First-principles data

r²SCAN-L run on YbCl2 (Pbca, orthorhombic) finished: volume = 24.8 Å³ per atom [experimental value: volume 25.61 Å³/atom (diffraction)]
MS2 run on FeGe2 (I4/mcm) finished: volume = 13.7 Å³ per atom
optB86b-vdW run on L12 PdCu3 (Pm-3m) finished: volume = 12.6 Å³ per atom [experimental value: volume 12.56 Å³/atom (diffraction)]
HSE06 hybrid DFT run on Pd2ZrGa (Fm-3m, cubic) finished: volume = 16.5 Å³ per atom
LAK run on AlTi4N3 (P63/mmc, hexagonal) finished: volume = 11.5 Å³ per atom [experimental value: volume 11.33 Å³/atom (diffraction)]
r²SCAN+rVV10 run on hcp Ho finished: volume = 31.1 Å³ per atom [experimental value: volume 31.12 Å³/atom (diffraction)]
PBE+D3 run on BaTm2ZnO5 (Pnma, orthorhombic) finished: volume = 13.4 Å³ per atom [experimental value: volume 13.57 Å³/atom (diffraction)]
GGA-PBE run on LaCuOSe (P4/nmm) finished: volume = 18.4 Å³ per atom [experimental value: volume 18.19 Å³/atom (diffraction)]